First-principles data

brownmillerite Sr<sub>2</sub>In<sub>2</sub>O<sub>5</sub>, [001] axis strained uniaxially by -1% / PBE / cell length a: 16.02 Å / b: 6.147 Å / c lattice constant: 5.851 Å / mass density: 5.591 g/cm^3 / average nearest-neighbour interatomic distance: 2.182 Å / d<sub>min</sub>(O–first shell): 2.046 Å; vs lab value: Sr2In2O5 (Ima2): a = 15.84, b = 6.049, c = 5.81 Å (diffraction, on the paper's own axes)